DFT results

Compound, Symmetry, Case, Functional, Remark, Result, lab value
ordered SrZr0.5Ti0.5O3, P4mm, -, PBEsol, -, "calculated direct gap Eg,dir 2.586 eV", -
AlIn5P6, Cm, -, AM05, -, reciprocal of the direction-averaged inverse hole effective mass 0.157 m₀, -
Ge3S2Se, P2/m, -, LDA, -, volume 19.4 Å³ per atom, -
Pb3HfZrSnO9, P3m1, -, PBEsol, -, ΔEf -2.25 eV per atom, -
Fe3NiSi, P2_13, "biaxial ε∥ = +2.4%, (001) plane", SevenNet-l3i5 (machine-learned potential), -, volume 11.6 Å³ per atom, -
ordered SnS0.5Se1.5, P3m1, -, PBE+D3(BJ), -, volume 24.8 Å³ per atom, -
GaB5N6, P-62m, "biaxial ε∥ = -0.8%, (11-20) plane", LDA, -, electron band mass 0.94 m₀, -
Mg2Cu3O5, Imm2, -, r2SCAN+rVV10, -, net spin moment 0.30 μB/atom, -
Hf3P2Se2S, Amm2, at 3 GPa, PBE, -, volume 19.7 Å³ per atom, -
ordered AlAs0.5Sb0.5, R3m, "biaxial ε∥ = -1%, (11-20) plane", HSE06@PBE, -, calculated band-gap energy 0.94 eV, -
LaAg3Si2, P6/mmm, -, PET-OMAD-S (machine-learned potential), without LO-TO splitting, top zone-centre optical mode 288 cm⁻¹, -
fcc Ru, -, -, PW91, -, density of electronic states g(E) within roughly 0.2 eV on either side of the Fermi level 1.124 states/eV per atom; Fermi-surface average of vF 6.650 10⁵ m/s, -
GeTiO3, Pm-3m, -, LAK, -, Hill-averaged Poisson ratio 0.291; vL (polycrystal) 8.081 km s⁻¹; polycrystalline transverse sound velocity 4.387 km s⁻¹; Debye temperature derived from elastic moduli 638.8 K, -
SnSi6Ge7, R3, -1.6% biaxial strain in the (0001) plane, PBEsol, -, calculated band-gap energy 0.36 eV, -
Cd3SeTe2, P3m1, -, TPSS, -, reciprocal of the direction-averaged inverse hole effective mass 0.162 m₀, -
BiSbO4, I4_1/a, at 2.5 GPa, PBE, -, "calculated direct gap Eg,dir 2.272 eV", -
ordered Ta0.5Nb0.5Co3, P4/mmm, -, PET-OMat-S (machine-learned potential), -, isotropic shear modulus μ (Hill approximation) 114.1 GPa; Young's modulus (Voigt–Reuss–Hill average) 290.4 GPa; C11 307.4 GPa; C12 164.8 GPa; C13 165.0 GPa; C33 307.5 GPa, -
Y3CF5, P-62m, at 4 GPa, PET-OMAD-S (machine-learned potential), -, volume 13.5 Å³ per atom, -
ordered GaTe0.25Se0.75, P3m1, "biaxial ε∥ = -0.5%, (0001) plane", PBE+D3(BJ), -, reciprocal of the direction-averaged inverse hole effective mass 0.171 m₀; strain energy 0.478 meV atom⁻¹; average in-plane stress (σxx + σyy)/2 (tensile > 0) -0.505 GPa, -
AgAsSe2, R-3m, at 1 GPa, r2SCAN+D3(BJ), -, volume 20.7 Å³ per atom, AgAsSe2 (R-3m) at ambient pressure: volume 22.54 Å³/atom (diffraction)
Ce3ZrO8, C2/c, "(010) plane strained biaxially by +3.6%, remaining dimensions unchanged", PBEsol, -, average nearest-neighbor distance 2.194 angstrom; shortest center-to-vertex distance in the O coordination polyhedron 2.079 angstrom; longest O–X distance (X = first-shell neighbor) 2.917 angstrom, -
NaLi2F3, P2/m, "biaxial ε∥ = +0.5%, (010) plane", PBE, doubtful, reciprocal of the direction-averaged inverse hole effective mass 2.636 m₀, -
Au2Ag3Cu3, P4mm, -, PBEsol, -, ΔEf -0.02 eV per atom, -
IrCoAl2, P4/mmm, -, PBE, -, volume 12.7 Å³ per atom, -